Janus SnSSe, (0001) biaxial strain, ε = +2% by PBE+D3(BJ) -> volume 24 Å³ per atom
hcp Sc (space group P63/mmc) by r²SCAN -> (ρλ)_ab 15.03 10⁻¹⁶ Ω m², ρλ figure of merit for c-axis transport 5.087 10⁻¹⁶ Ω m²
defect chalcopyrite CdAl2Se4 (space group I-4) by PBEsol+D3 -> computed lowest direct band-gap energy E_dir 2.165 eV [measured: band gap 3.08 eV (13 K, optical energy gap)]
Be (space group P63/mmc), under uniaxial strain of +2.4% in the [0001] direction, other dimensions fixed by GGA-PBEsol -> ρ_c (phonon-limited, 300 K) 5.114 micro-ohm cm, electron MFP at 300 K 60.95 nm [measured: unstrained Be (P63/mmc): resistivity 3.57 μΩ cm (along c, 298 K)]
fcc Ir (space group Fm-3m), (001) plane strained biaxially by +3%, remaining dimensions unchanged by GGA-PBE -> (ρλ)_ab 3.763 10⁻¹⁶ Ω m², ρλ figure of merit for c-axis transport 4.023 10⁻¹⁶ Ω m², elastic strain energy 59.30 meV per atom, direction-averaged in-plane stress σ_ip (positive for tension) 19.36 GPa
rhombohedral Al4C3 (space group R-3m), at 20 GPa by PET-OMAD-S (machine-learned potential) -> elastic tensor component C44 112.3 GPa, Poisson's ratio (Hill) 0.286, longitudinal sound velocity v_l (polycrystalline) 10.92 km/s, polycrystalline transverse sound velocity 5.982 km/s, θ_D from the mean sound velocity 910.6 K
wurtzite GaN by GGA-PBE -> computed band gap 1.9 eV [measured: band gap 3.4 eV (hexagonal)]
zinc-blende BP, [001] axis strained uniaxially by +0.8% by GFN1-xTB (tight binding) -> volume 12 Å³ per atom [measured: unstrained BP (F-43m): volume 11.77 Å³/atom (diffraction)]
Ru2GeTa (space group P4/mmm) by r²SCAN (remark: doubtful) -> minimum optical phonon frequency ω_min at the Γ point (imaginary modes negative) 100.3 cm⁻¹
gamma-TiAl, (001) plane strained biaxially by +3%, remaining dimensions unchanged by r²SCAN -> near-Fermi-level density of states (DOS, window half-width ≈ 0.2 eV) 0.836 states/eV per atom, average Fermi velocity 3.955 10⁵ m/s, orientationally averaged unscreened plasma frequency 4.809 eV, Drude plasma frequency for light polarized in the basal plane 4.998 eV, ω_p ∥ c 4.406 eV, direction-averaged resistivity scaling figure of merit (ρ_0λ) 9.410 10⁻¹⁶ Ω m²
Al (space group Fm-3m) by LDA -> near-Fermi-level density of states (DOS, window half-width ≈ 0.4 eV) 0.413 states/eV per atom
MoVC2 (space group P-3m1) by PET-OMAD-S (machine-learned potential) -> G_H 216.8 GPa, Young's modulus (Voigt–Reuss–Hill average) 530.2 GPa, elastic tensor component C11 548.5 GPa, elastic tensor component C12 147.4 GPa, elastic tensor component C13 198.6 GPa, elastic tensor component C33 715.6 GPa
ZnGeN2 (space group R-3m) by PBE+D3(BJ) -> minimum optical phonon frequency ω_min at the Γ point (imaginary modes negative) 107.4 cm⁻¹
A15 V3Ge by GGA-PBEsol -> density 7.188 g/cm^3, average nearest-neighbor distance 2.422 Å, cell parameter a 4.705 Å, mean Ge-site bond distance (CN = 12) 2.630 Å [measured: a = 4.759 Å (β-W type)]
diamond-cubic Ge (space group Fd-3m), at a pressure of 3 GPa by GGA-PBEsol -> cell parameter a 5.597 Å, density 5.504 g/cm^3, average nearest-neighbor distance 2.423 Å, shortest Ge nearest-neighbour distance 2.423 Å, maximum first-shell Ge–neighbour separation r_max 2.423 Å, relative volume variation -3.967 % [measured: Ge (diamond cubic, Fd-3m) at ambient pressure: density 5.35 g/cm³ (given as specific gravity); Ge (diamond, Fd-3m) at ambient pressure: a = 5.658 Å (table headed low temperature)]
WC-type MoC by GGA-PBEsol -> elastic tensor component C13 178.1 GPa, elastic tensor component C33 899.5 GPa, elastic tensor component C44 274.4 GPa, Poisson's ratio (Hill) 0.218, longitudinal sound velocity v_l (polycrystalline) 9.027 km/s, polycrystalline transverse sound velocity 5.418 km/s [measured: MoC (hexagonal): Poisson's ratio 0.204]
WMoN (space group I-4m2), using the WMoC cell parameters by GGA-PBE -> near-Fermi-level density of states (DOS, window half-width ≈ 0.2 eV) 0.656 states/eV per atom
tetragonal PbTiO3 (space group P4mm), at 5 GPa by PET-OMat-S (machine-learned potential) -> lattice thermal conductivity at 300 K, averaged over x, y and z 4.556 W m⁻¹ K⁻¹, lattice contribution to the thermal conductivity normal to the c axis at 300 K 5.466 W m⁻¹ K⁻¹, c-axis component of the lattice thermal conductivity tensor at 300 K 2.738 W m⁻¹ K⁻¹, average lattice thermal conductivity of the isotopically pure crystal at 300 K 4.567 W m⁻¹ K⁻¹ [measured: PbTiO3 (P4mm) at ambient pressure: thermal conductivity 2 W/(m K) (single crystal)]
TiSiCN (space group P4/mmm) by LDA -> minimum optical phonon frequency ω_min at the Γ point (imaginary modes negative) -250.4 cm⁻¹
c-BN, (110) biaxial strain, ε = +3% by PBE+D3 -> m_e* 0.39 m_e
cubic KTaO3 by GW (G₀W₀@PBE) -> computed lowest direct band-gap energy E_dir 4.105 eV [measured: smallest direct gap 4.35 eV (single crystal, spectroscopic ellipsometry)]
Li (space group Fm-3m), (110) biaxial strain, ε = +2.4% by r²SCAN (remark: doubtful) -> elastic strain energy 1.412 meV per atom
BaAuP (space group P63/mmc) by LDA -> near-Fermi-level density of states (DOS, window half-width ≈ 0.2 eV) 0.169 states/eV per atom
MgGeN2 (space group R-3m) by GGA-PBEsol -> m_h* (harmonic average over directions) 0.716 m_e, G_H 152.7 GPa, Young's modulus (Voigt–Reuss–Hill average) 364.4 GPa, elastic tensor component C11 454.8 GPa, elastic tensor component C12 114.2 GPa
zinc-blende AlP, (110) biaxial strain, ε = -1.6% by GFN1-xTB (tight binding) -> volume 21 Å³ per atom
wurtzite AlN, [1-100] axis strained uniaxially by -1.2% by GGA-PBEsol -> mean lateral strain ε_lat 0.310 %
galena (PbS) (space group Fm-3m) by GGA-PBEsol (remark: doubtful) -> lattice thermal conductivity at 300 K, averaged over x, y and z 1.994 W m⁻¹ K⁻¹, average lattice thermal conductivity of the isotopically pure crystal at 300 K 1.996 W m⁻¹ K⁻¹ [measured: thermal conductivity 2.3 W/(m K) (300 K)]
W3Mo (space group P42/mmc) by GGA-PBE -> near-Fermi-level density of states (DOS, window half-width ≈ 0.2 eV) 0.416 states/eV per atom
TaRuRhCu (space group P4mm), on the lattice of TaRuRhAl by r²SCAN -> (ρλ)_ab 12.52 10⁻¹⁶ Ω m², ρλ figure of merit for c-axis transport 26.25 10⁻¹⁶ Ω m²
TiAl2 (space group Cmcm) by LDA -> near-Fermi-level density of states (DOS, window half-width ≈ 0.2 eV) 0.708 states/eV per atom
cristobalite-type BPO4 (space group I-4), at a pressure of 1.5 GPa by GGA-PBEsol -> volume 10 Å³ per atom [measured: BPO4 (I-4) at ambient pressure: volume 10.38 Å³/atom (diffraction)]
InBN2 (space group P-4m2) by GGA-PBEsol -> m_e* 0.16 m_e